Computed values

crystal	symmetry	case	functional	remark	result	measured
Zn2CaS2Se	P3m1	-	DFT (PBE)	-	calculated Eg 1.69 eV	-
L12 Pt3Mn	Pm-3m	-	PET-OMat-S (machine-learned potential)	-	volume per atom 15.1 Å³/atom	volume 14.80 Å³/atom (diffraction)
AlCoAg2	P4/mmm	pressure: 2 GPa	DFT (PBEsol)	doubtful	density of states within about 0.2 eV of the Fermi energy 0.575 states/eV per atom	-
InScSe3	Cm	-	r²SCAN+rVV10	-	calculated Eg 0.91 eV	-
ordered Hf0.8Zr0.2S2	C2/m	-	DFT (PBEsol)	-	volume per atom 18.2 Å³/atom	-
NaCl-type SrS	-	-	r2SCAN meta-GGA	-	melting point 2638 K	melting point 2227 °C (cubic)
Ni3CoSi4	Pm	+3% biaxial strain parallel to (100)	r2SCAN meta-GGA	-	density of states within about 0.2 eV of the Fermi energy 0.280 states/eV per atom	-
LuYO3	P3m1	-	MACE-MPA-0 (machine-learned potential)	-	lowest ω_opt(Γ) (< 0 if imaginary) 111.1 1/cm	-
InScYN3	Cm	-	DFT (PBEsol)	-	calculated minimum direct band gap 1.270 eV	-
CdHgO2	P4/mmm	+1.6% biaxial strain in the (001) plane	DFT (PBEsol)	-	density of states within about 0.2 eV of the Fermi energy 0.160 states/eV per atom; mean magnitude of the group velocity on the Fermi surface 3.807 10⁵ m/s	-
cubic TiSrO3	Pm-3m	+1.5% biaxial strain parallel to (001)	r²SCAN+D3(BJ)	without LO-TO splitting	highest phonon wavenumber at q = 0 (without LO–TO splitting) 542 1/cm	unstrained TiSrO3 (cubic perovskite, Pm-3m): highest zone-centre phonon 546 cm⁻¹ (earlier experimental reports)
CuPt2Co5	P3m1	+0.5% biaxial strain parallel to (0001)	EAM (force field)	-	volume per atom 12.1 Å³/atom	-
NbSSe	P3m1	-	PBE+D3(BJ)	-	D_calc 5.652 g cm⁻³; ⟨dNN⟩ 2.518 Å; a-axis length 3.361 Å; cell length c 24.49 Å; mean bond length between the Nb site and its 6 nearest neighbours 2.531 Å	-
ordered AlP0.75As0.25	Cm	-	GFN1-xTB (tight binding)	-	compression modulus 70 GPa	-
ordered Hf0.5Ti0.5S2	P2_1/m	-	MACE-MPA-0 (machine-learned potential)	without LO-TO splitting	highest phonon wavenumber at q = 0 (without LO–TO splitting) 322 1/cm	-
PbO	-	2D slab	DFT (PBE)	-	valence band maximum below the vacuum level 4.48 eV	-